Calculated properties

Bi₃Se₃Te(010) surface (P2₁/m, monoclinic), 8.1 Å film / hybrid DFT (HSE06) / theoretical lowest direct bandgap: 1.107 eV
ordered PtS₀.₅Se₁.₅ (Cm, monoclinic), ultrathin sheet, 2 layers / HSE06+D3(BJ) / theoretical lowest direct bandgap: 1.456 eV
H₃LiMg(11-20) surface (R-3, rhombohedral), 9.9 Å film / WC / theoretical lowest direct bandgap: 3.474 eV
AlGa₂N₂P(100) surface (Imm2, orthorhombic), 6.8 Å film / hybrid DFT (HSE06) / theoretical lowest direct bandgap: 2.983 eV
CsHO(100) surface (Pnma, orthorhombic), 8.8 Å film / HISS+SOC / theoretical lowest direct bandgap: 4.662 eV
ordered ZnSe₀.₂Te₀.₈ (Cm, monoclinic) / hybrid DFT (HSE06) / theoretical lowest direct bandgap: 2.116 eV
Al₂AsIn₃Sb₄(100) surface (C2, monoclinic), 9.9 Å film / hybrid DFT (HSE06) / theoretical lowest direct bandgap: 1.328 eV
AsGa₆P₅ (P31m, trigonal) / HISS / theoretical lowest direct bandgap: 2.343 eV / mh* (harmonic average over directions): 0.266 m0
ordered Cd₀.₂Zn₀.₈Te(010) surface (Cm, monoclinic), 8.7 Å film / sX-LDA / theoretical lowest direct bandgap: 2.278 eV
BiTeCl (P63mc) / DFT-PBEsol / theoretical lowest direct bandgap: 1.160 eV [experiment: band gap = 0.77 eV (an absorption edge that doping may raise slightly, at 5 K, by infrared transmission, on thin flakes)]
As₂In₃P(100) surface (Imm2, orthorhombic), 6.4 Å film / DFT (r2SCAN) / theoretical lowest direct bandgap: 1.209 eV [experiment: bulk As2In3P (alloy, F-43m): band gap = 0.7 eV (0 K, transmission edge and photoluminescence)]
Ba₂S₃Sr(100) surface (Immm, orthorhombic), 11.0 Å film / r²SCAN+D4 / theoretical lowest direct bandgap: 2.135 eV